DFT results

orthorhombic Ni-Al-Pb compound Ni6Al5Pb (space group Cmmm); MACE-MPA-0 (machine-learned potential) (remark: without LO-TO splitting); maximum zone-center phonon frequency (no LO-TO splitting): 335 cm^-1
orthorhombic chromium iron silicide (CrFe2Si3) (space group Cmmm); LDA (remark: doubtful: it relaxed to a cell whose proportions differ from the given one's by over 8%; without LO-TO splitting); maximum zone-center phonon frequency (no LO-TO splitting): 476 cm^-1
RbHfBr3 (space group P63/mmc); SevenNet-0 (machine-learned potential) (remark: without LO-TO splitting); maximum zone-center phonon frequency (no LO-TO splitting): 154 cm^-1
cubic cesium hexaiodotitanate; r2SCAN (remark: without LO-TO splitting); maximum zone-center phonon frequency (no LO-TO splitting): 198 cm^-1
La2As (space group I4/mmm); MACE-MPA-0 (machine-learned potential) (remark: without LO-TO splitting); maximum zone-center phonon frequency (no LO-TO splitting): 143 cm^-1
orthorhombic Mn-Fe-Ni compound MnFe6Ni (space group Pmm2); PET-OMat-S (machine-learned potential) (remark: without LO-TO splitting); maximum zone-center phonon frequency (no LO-TO splitting): 304 cm^-1
trigonal W4S7Te (space group P3m1); GFN1-xTB (tight binding) (remark: without LO-TO splitting); maximum zone-center phonon frequency (no LO-TO splitting): 450 cm^-1
Ag3P (space group Pm-3m); MACE-MPA-0 (machine-learned potential) (remark: without LO-TO splitting); maximum zone-center phonon frequency (no LO-TO splitting): 335 cm^-1
triclinic C10H22MnN4O16P4 (space group P-1), at 2.5 GPa; r2SCAN+rVV10 (remark: without LO-TO splitting); maximum zone-center phonon frequency (no LO-TO splitting): 3648 cm^-1
tetragonal La4PSe3 (space group I4/mmm); PBEsol (remark: without LO-TO splitting); maximum zone-center phonon frequency (no LO-TO splitting): 258 cm^-1
tetragonal palladium germanide (Pd8Ge) (space group I4/mmm); PET-MAD-S 1.6 (machine-learned potential) (remark: without LO-TO splitting); maximum zone-center phonon frequency (no LO-TO splitting): 204 cm^-1
orthorhombic C12H14Ru (space group P212121), at 3 GPa; rVV10 (remark: without LO-TO splitting); maximum zone-center phonon frequency (no LO-TO splitting): 3150 cm^-1
rhombohedral magnesium cadmium mercury telluride (MgCdHg2Te4) (space group R3m); PET-MAD-S 1.6+D3(BJ) (machine-learned potential) (remark: without LO-TO splitting); maximum zone-center phonon frequency (no LO-TO splitting): 272 cm^-1
FeCo9Pd2 (space group P3m1); PBEsol (remark: without LO-TO splitting); maximum zone-center phonon frequency (no LO-TO splitting): 294 cm^-1
triclinic C10H10Cl2CdN6O2 (space group P-1); r2SCAN+D3(BJ) (remark: without LO-TO splitting); maximum zone-center phonon frequency (no LO-TO splitting): 3580 cm^-1
monoclinic Ti-Co-Al compound Ti2CoAl5 (space group C2/m); HISS (remark: without LO-TO splitting); maximum zone-center phonon frequency (no LO-TO splitting): 432 cm^-1
monoclinic NiGeF4 (space group C2/c); PBEsol (remark: without LO-TO splitting); maximum zone-center phonon frequency (no LO-TO splitting): 429 cm^-1
tetragonal BaLuTe2Br (space group P4/mmm); PBEsol (remark: without LO-TO splitting); maximum zone-center phonon frequency (no LO-TO splitting): 224 cm^-1
cubic Mo-Ni compound MoNi3 (space group Pm-3n); PBEsol (remark: without LO-TO splitting); maximum zone-center phonon frequency (no LO-TO splitting): 406 cm^-1
TaGeBi (space group P4/nmm); PET-OMat-S (machine-learned potential) (remark: without LO-TO splitting); maximum zone-center phonon frequency (no LO-TO splitting): 212 cm^-1
vacancy-ordered double perovskite cesium hexachloroplatinate(IV) (space group Fm-3m); PBEsol (remark: without LO-TO splitting); maximum zone-center phonon frequency (no LO-TO splitting): 334 cm^-1 [expt.: highest zone-centre phonon 335 cm⁻¹ (powder, Raman)]
orthorhombic lutetium bismuth selenide (Lu5BiSe4) (space group Immm); PBEsol (remark: without LO-TO splitting); maximum zone-center phonon frequency (no LO-TO splitting): 195 cm^-1
PtIr3Al4 (space group Im-3m); MACE-MPA-0 (machine-learned potential) (remark: without LO-TO splitting); maximum zone-center phonon frequency (no LO-TO splitting): 298 cm^-1
monoclinic calcium disulphide (CaS2) (space group C2/c); MACE-MPA-0 (machine-learned potential) (remark: without LO-TO splitting); maximum zone-center phonon frequency (no LO-TO splitting): 383 cm^-1